{"formula": "As4Ge2HgMg", "sg": "I-4", "xc": "BEEF-vdW", "volume [Å³/atom]": 26.5}
{"formula": "V3Cr", "sg": "Immm", "xc": "r2SCAN", "volume [Å³/atom]": 12.7}
{"formula": "Hf4CN3", "sg": "P4/mmm", "xc": "MACE-MPA-0 (machine-learned potential)", "volume [Å³/atom]": 11.8}
{"formula": "NaNO2", "sg": "Imm2", "xc": "LDA", "volume [Å³/atom]": 12.1, "experiment": "volume = 13.83 Å³/atom (diffraction)"}
{"formula": "AlAsGa3N3", "sg": "Pm", "xc": "MACE-MPA-0 (machine-learned potential)", "volume [Å³/atom]": 13.9}
{"formula": "Pt5Ta", "sg": "Cmmm", "xc": "r2SCAN", "volume [Å³/atom]": 15.5}
{"formula": "NaSr2AcSe4", "sg": "P2/m", "xc": "HSE06", "volume [Å³/atom]": 30.7}
{"formula": "CdMg3O4", "sg": "P-4m2", "xc": "HSEsol+SOC", "volume [Å³/atom]": 12.6}
{"formula": "Al3BiInP3", "sg": "P3m1", "xc": "LDA", "volume [Å³/atom]": 23.6}
{"formula": "Na2O4W", "sg": "I-42m", "xc": "r2SCAN", "volume [Å³/atom]": 18.8, "experiment": "Na2O4W (Fd-3m): volume = 13.59 Å³/atom (298 K, diffraction)"}
{"formula": "Ga2SSe", "sg": "R3m", "case": "-1% [1-100] uniaxial strain", "xc": "LDA", "volume [Å³/atom]": 22.0}
{"formula": "BrS", "sg": "Aea2", "case": "P = 4 GPa", "xc": "rVV10", "volume [Å³/atom]": 23.8, "experiment": "BrS (Aea2) at ambient pressure: volume = 30.02 Å³/atom (diffraction)"}
{"formula": "AgTi", "sg": "P4/mmm", "xc": "r2SCAN", "volume [Å³/atom]": 16.8, "experiment": "volume = 17.17 Å³/atom (diffraction)"}
{"formula": "TiGe", "sg": "Immm", "xc": "PBEsol", "volume [Å³/atom]": 17.3}
{"formula": "AsHf2Mg2P3", "sg": "Pm", "case": "P = 6 GPa", "xc": "r2SCAN", "volume [Å³/atom]": 18.1}
{"formula": "Se2TlY", "sg": "P6_3/mmc", "case": "biaxial ε_∥ = +1%, (0001) plane", "xc": "r2SCAN", "volume [Å³/atom]": 29.5}
{"formula": "AlKTe2", "sg": "I4/mcm", "xc": "r2SCAN", "volume [Å³/atom]": 32.7}
{"formula": "hexagonal diamond Si", "sg": "P6_3/mmc", "xc": "TPSS", "volume [Å³/atom]": 20.2, "experiment": "Si (Fd-3m): volume = 20.02 Å³/atom (300 K, diffraction)"}
{"formula": "CaAl2Si2-type As2BaCd2", "xc": "LDA", "volume [Å³/atom]": 25.9}
{"formula": "LiMgPdSn-type CoCrFeGe", "xc": "HISS", "remark": "doubtful", "volume [Å³/atom]": 13.4}
{"formula": "La2Lu2S4SeTe", "sg": "C2", "xc": "r2SCAN+D4+SOC", "volume [Å³/atom]": 30.4}
{"formula": "AgPd2Zn", "sg": "Fm-3m", "xc": "r2SCAN", "volume [Å³/atom]": 15.0}
{"formula": "InSSiTe2", "sg": "C2", "case": "P = 1 GPa", "xc": "r2SCAN+D3(BJ)", "volume [Å³/atom]": 27.3}
{"formula": "CsPb2RbSTe2", "sg": "Cm", "xc": "MACE-MPA-0 (machine-learned potential)", "remark": "doubtful: it relaxed to a cell whose proportions differ from the given one's by over 8%", "volume [Å³/atom]": 45.1}
{"formula": "Ba8Ge3O16Si", "sg": "Pm", "xc": "HSE06", "volume [Å³/atom]": 16.8}
{"formula": "CSiSnTa", "sg": "R3m", "xc": "PBEsol", "volume [Å³/atom]": 17.0}
{"formula": "LuO6TaZr", "sg": "P4_2nm", "xc": "SevenNet-l3i5 (machine-learned potential)", "volume [Å³/atom]": 13.0}
{"formula": "O8PbSi2Sn", "sg": "Cmmm", "xc": "r2SCAN+rVV10", "volume [Å³/atom]": 10.2}
{"formula": "Al3As2P", "sg": "I-4m2", "case": "biaxial ε_∥ = -2%, (001) plane", "xc": "GFN1-xTB (tight binding)", "volume [Å³/atom]": 21.1}
{"formula": "InZn2Zr", "sg": "P4/mmm", "xc": "r2SCAN-L", "volume [Å³/atom]": 18.3}
{"formula": "C3HfTi2", "sg": "P-3m1", "case": "P = 15 GPa", "xc": "optPBE-vdW", "volume [Å³/atom]": 12.3}
{"formula": "Ni2RuSi3", "sg": "P4/mmm", "xc": "MACE-MPA-0 (machine-learned potential)", "volume [Å³/atom]": 11.6}